r2SCAN predicts that Hf2WSiC4 (P3m1) (at 4 GPa) has a theoretical band-gap energy of 0.00 eV.
LDA predicts that ferrous carbonate (R-3c) (pressurized to 5 GPa) has a minimum optical phonon frequency ω<sub>min</sub> at the Γ point (imaginary modes negative) of 170.4 cm-1.
optB88-vdW gives SnHfS<sub>2</sub>Se<sub>2</sub> (P3m1) (-1% (0001) biaxial strain) an atomic volume of 24.5 A^3/atom.
PET-OMat-S (machine-learned potential) gives Cs4MnNi3F12 (R-3m) a bulk modulus of 48 GPa.
PET-OMat-S (machine-learned potential) predicts that LuNaO<sub>2</sub> (R-3m) has an atomic volume of 13.3 A^3/atom.
PET-OMat-S (machine-learned potential) gives CuGaSn (I4mm) a heat of formation of 0.08 eV atom⁻¹.
r²SCAN+rVV10 gives 1T-hafnium diselenide (+0.5% (0001) biaxial strain) a theoretical band-gap energy of 0.84 eV. Measurements on unstrained HfSe2 (P-3m1) find a band gap of 1.1 eV.
PBE predicts that ordered Ge<sub>0.75</sub>Si<sub>0.25</sub>O<sub>2</sub> (Imm2) has a ΔE relative to the Cmmm configuration of 2.754 meV atom⁻¹.
PET-OMAD-S (machine-learned potential) gives MgCd<sub>3</sub>S<sub>3</sub>Se (R3m) a bulk modulus of 57 GPa.
PBE gives AlIn<sub>2</sub>Cu<sub>3</sub>O<sub>6</sub> (C2/m) (pressurized to 3 GPa) (remark: doubtful: the result may have an error that comes from the set-up or the analysis) a longest O bond length in the first coordination shell of 2.187 Å.
PBEsol predicts that LuSi2NbO8 (I-4m2) (+3% biaxial strain in the (001) plane) has a lattice strain perpendicular to the (001) planes of -1.535 %.
r2SCAN gives NiAs-type titanium arsenide (+0.8% (0001) biaxial strain) a lattice parameter a of 3.700 Å, a lattice constant c of 5.996 Å, a density of 5.737 g cm⁻³, a ⟨d<sub>NN</sub>⟩ of 2.610 Å, a shortest bond length from Ti to its first coordination sphere of 2.610 Å and a longest Ti bond length in the first coordination shell of 2.610 Å. As measured, unstrained TiAs (β, NiAs type, P63/mmc) has a = 3.64, c = 6.15 Å.
HSE06@PBE gives Pb2HfGeN4 (Cm) (+1% uniaxial strain along [100]) a theoretical band-gap energy of 2.59 eV.
PBE gives TeCr<sub>3</sub>O<sub>8</sub> (Pm) a magnetic moment per atom of 0.50 μB per atom.
PBEsol predicts that hcp lanthanum (P6<sub>3</sub>/mmc) (-0.8% (0001) biaxial strain) (remark: without LO-TO splitting) has a maximum zone-center phonon frequency (no LO-TO splitting) of 82 cm-1.
PET-MAD-S 1.6 (machine-learned potential) gives Hf<sub>2</sub>SrBaO<sub>6</sub> (P4/mmm) (-0.8% (001) biaxial strain) an atomic volume of 14.1 A^3/atom.